Simulation summary

Rb2PdF6 in Fm-3m by LDA (remark: doubtful) => hole mass (harmonic mean over directions) 5.668 m_e
Ge$_{2}$Mn$_{2}$O$_{7}$ in C2/m by PBE+U => formation energy -1.99 eV/atom
BePbN2 in P-6m2 by HSE06 => calculated band gap 0.00 eV
WNbS3Se, sheet, -0.75% uniaxial strain in its plane, at right angles to a shortest lattice vector by LDA (remark: doubtful) => work function 6.07 eV
β-GaSe in P63/mmc, -2.25% biaxial strain in the (0001) plane by r²SCAN+D3(BJ) => calculated band gap 1.74 eV; vs lab value: unstrained GaSe (hexagonal, P63/mmc): band gap = 2.09 eV
MoNbSe$_{8}$W$_{2}$ in Pmm2, +3% uniaxial deformation along [001] by LDA (remark: doubtful) => density of states within about 0.4 eV of the Fermi level 0.263 states/eV per atom
Hg$_{5}$Te$_{6}$Zn in P31m by r2SCAN => density 7.395 g/cm³, mean distance to the nearest neighbour 2.766 Å, lattice constant a 7.941 Å, lattice constant c 7.541 Å, mean distance from the Hg site to its 4 nearest neighbours 2.847 Å
CoF$_{12}$K$_{4}$Pd$_{3}$ in P$\bar{1}$ by PBE+U => largest spin moment on one atom 2.690 μB
Pt$_{2}$SSe$_{3}$ in Cm, ε$_{biax}$ = +1.6% in the (100) plane by optB88-vdW => density of states within about 0.2 eV of the Fermi level 0.202 states/eV per atom
Cu$_{2}$InNi in F$\bar{4}$3m by PET-OMat-S (machine-learned potential) => lowest optical phonon at the zone centre (negative if imaginary) 140.3 cm⁻¹
Li$_{5}$NaP$_{2}$ in P3m1, ε$_{biax}$ = -1% in the (0001) plane by PBEsol => strain normal to the (0001) plane 0.534 %
OSSn in P2$_{1}$3 by PBEsol => volume 15.7 Å³/atom
Cd$_{2}$SSe in P$\bar{4}$m2 by r2SCAN => volume 27.2 Å³/atom
GeSi$_{2}$ in C2/m, ε$_{biax}$ = -1.5% in the (001) plane by GFN1-xTB (tight binding) (remark: without LO-TO splitting) => highest zone-center phonon frequency 454 cm-1
NbOCl3 in P42/mnm, at 1.5 GPa by PET-OMAD-S+D3(BJ) (machine-learned potential) => volume 20.1 Å³/atom; vs lab value: NbOCl3 (P42/mnm) at ambient pressure: volume = 23.40 Å³/atom (diffraction)
Fe$_{3}$Mn in P2/m, shear strain of +3.38% between the [001] and [010] directions by AM05 => density of states within about 0.2 eV of the Fermi level 1.077 states/eV per atom, mean Fermi velocity 2.490 10⁵ m/s, spin polarisation near the Fermi level 43.65 %, largest spin moment on one atom 2.174 μB